Experiment gives KZnF3 (Pm-3m) a bulk modulus of 79.97 GPa (perovskite, 295 K, adiabatic, ultrasonic pulse).
Q: What does HSE06+D3 give for perovskite potassium trifluorozincate [#221]?
A: The bulk modulus K is 83 GPa.

Measurements on EuMnO3 (Pnma) find a bulk modulus of 170 GPa (orthorhombic perovskite, 300 K, synchrotron powder XRD in diamond anvil cell).
Q: What does r²SCAN0 give for EuMnO3 [Pnma]?
A: The bulk modulus K is 172 GPa.

Q: What does PBE0 give for half-Heusler LaPdBi?
A: The bulk modulus K is 77 GPa.

In the lab, Ca5(PO4)3F (P63/m) shows a bulk modulus of 94 GPa (fluorapatite, mineral, ultrasonic).
Q: What does SCAN give for calcium fluoride phosphate [#176]?
A: The bulk modulus K is 98 GPa.

As measured, KMnF3 (Pm-3m) has a bulk modulus of 63.22 GPa (perovskite, single crystal, 298 K, isothermal, ultrasonic pulse).
Task: estimate the DFT-LDA result for cubic perovskite potassium manganese trifluoride.
Answer: bulk modulus K 83 GPa

Experimentally, CdCr2Se4 (Fd-3m) has a bulk modulus of 81 GPa (powder, 300 K, synchrotron XRD in helium).
Q: What does HSEsol give for spinel cadmium chromium selenide?
A: The bulk modulus K is 79 GPa.

Measurements on PbF2 (Fm-3m) find a bulk modulus of 63 GPa (at 296 K, from adiabatic elastic data).
Q: What does RPA give for fluorite-type lead(II) fluoride (geometry: r2SCAN)?
A: The bulk modulus K is 78 GPa.

As measured, GaAs (F-43m) has a bulk modulus of 74.8 GPa (zincblende).
Q: What does r²SCAN+rVV10 give for zinc-blende gallium(III) arsenide [#216]?
A: The bulk modulus K is 75 GPa.

In experiments on ScAl3 (Pm-3m), the bulk modulus is 91.5 GPa (L12 ordered cubic, 298 K).
Task: estimate the r²SCAN, Reuss's bound at 300 K result for L12 ScAl3 [Pm-3m].
Answer: bulk modulus K 90 GPa

Q: What does LAK give for half-Heusler HfCoSb?
A: The bulk modulus K is 139 GPa.

Experiment gives TlCl (Pm-3m) a bulk modulus of 23.8 GPa.
Task: estimate the optB88-vdW result for CsCl-type thallium(I) chloride.
Answer: bulk modulus K 28 GPa

In experiments on YB6 (Pm-3m), the bulk modulus is 165.9 GPa (cubic CaB6-type, 300 K, synchrotron X-ray diffraction in diamond anvil cell).
Task: estimate the r²SCANh result for yttrium hexaboride [#221].
Answer: bulk modulus K 182 GPa

Task: estimate the SCAN, Reuss's bound, as under hydrostatic pressure result for α-quartz-type GaAsO4 [P3121].
Answer: bulk modulus K 37 GPa

Task: estimate the HSE06 hybrid DFT result for PbFeO(BO$_{3}$) [#62].
Answer: bulk modulus K 67 GPa

Measurements on InVO4 (Cmcm) find a bulk modulus of 69 GPa (powder, synchrotron X-ray diffraction in a diamond-anvil cell).
Q: What does r²SCAN+rVV10 give for orthorhombic indium vanadate?
A: The bulk modulus K is 88 GPa.

In experiments on Ge3N4 (Fd-3m), the bulk modulus is 295 GPa (γ, spinel, equation of state).
Q: What does DFT (PBE) give for spinel germanium(IV) nitride?
A: The bulk modulus K is 213 GPa.

Task: estimate the revPBE+D3 result for barium zinc fluoride [#36].
Answer: bulk modulus K 54 GPa

Experimentally, CaTe (Fm-3m) has a bulk modulus of 41.8 GPa (rocksalt).
Q: What does optB86b-vdW give for B1 calcium telluride?
A: The bulk modulus K is 40 GPa.

As measured, InSb (F-43m) has a bulk modulus of 47 GPa (zincblende).
Task: estimate the r²SCAN0 result for zinc-blende indium(III) antimonide [#216].
Answer: bulk modulus K 50 GPa

Task: estimate the r²SCAN+D3 result for YCu$_{2}$ [#74].
Answer: bulk modulus K 93 GPa

Task: estimate the r²SCANh result for Cr3Si-type trimolybdenum silicide.
Answer: bulk modulus K 278 GPa

Experiment gives ZrW2O8 (P213) a bulk modulus of 72.5 GPa (cubic).
Q: What does r²SCANh give for cubic zirconium tungstate [#198]?
A: The bulk modulus K is 102 GPa.

Q: What does HSEsol give for L12 ZrRh$_{3}$?
A: The bulk modulus K is 257 GPa.

In experiments on CaMg(CO3)2 (R-3), the bulk modulus is 94.9 GPa (dolomite, isotropic polycrystal average).
Task: estimate the vdW-DF2, Reuss's bound, as under hydrostatic pressure result for dolomite calcium magnesium carbonate [#148].
Answer: bulk modulus K 87 GPa

Experimentally, GaSb (F-43m) has a bulk modulus of 57 GPa (zincblende).
Task: estimate the DFT (PBEsol) result for cubic gallium antimonide.
Answer: bulk modulus K 52 GPa

Q: What does r2SCAN meta-GGA give for chalcopyrite zinc germanium arsenide?
A: The bulk modulus K is 70 GPa.

As measured, CuCl (F-43m) has a bulk modulus of 39.3 GPa (sphalerite).
Q: What does optB88-vdW give for nantokite (cuprous chloride)?
A: The bulk modulus K is 52 GPa.

In the lab, MoSe2 (P63/mmc) shows a bulk modulus of 45.7 GPa (2H, high-pressure X-ray diffraction).
Q: What does r²SCAN, Reuss's bound, as under hydrostatic pressure give for 2H-molybdenum diselenide [#194]?
A: The bulk modulus K is 19 GPa.

Experimentally, LaPO4 (P21/c) has a bulk modulus of 117 GPa (polycrystal).
Task: estimate the r²SCANh result for monazite lanthanum orthophosphate.
Answer: bulk modulus K 118 GPa

Experimentally, CsPbBr3 (Pnma) has a bulk modulus of 17.5 GPa (orthorhombic perovskite, 300 K, high-pressure synchrotron powder XRD).
Q: What does vdW-DF3-opt2 give for orthorhombic cesium lead tribromide (remark: it relaxed far from the starting structure)?
A: The bulk modulus K is 18 GPa.

Measurements on Zr2InC (P63/mmc) find a bulk modulus of 127 GPa (211 MAX phase, hexagonal, powder, high-pressure XRD in DAC).
Q: What does r²SCAN+D4 give for Zr$_{2}$InC MAX phase?
A: The bulk modulus K is 129 GPa.

Q: What does revPBE, Reuss's bound, as under hydrostatic pressure give for xenotime terbium orthophosphate?
A: The bulk modulus K is 114 GPa.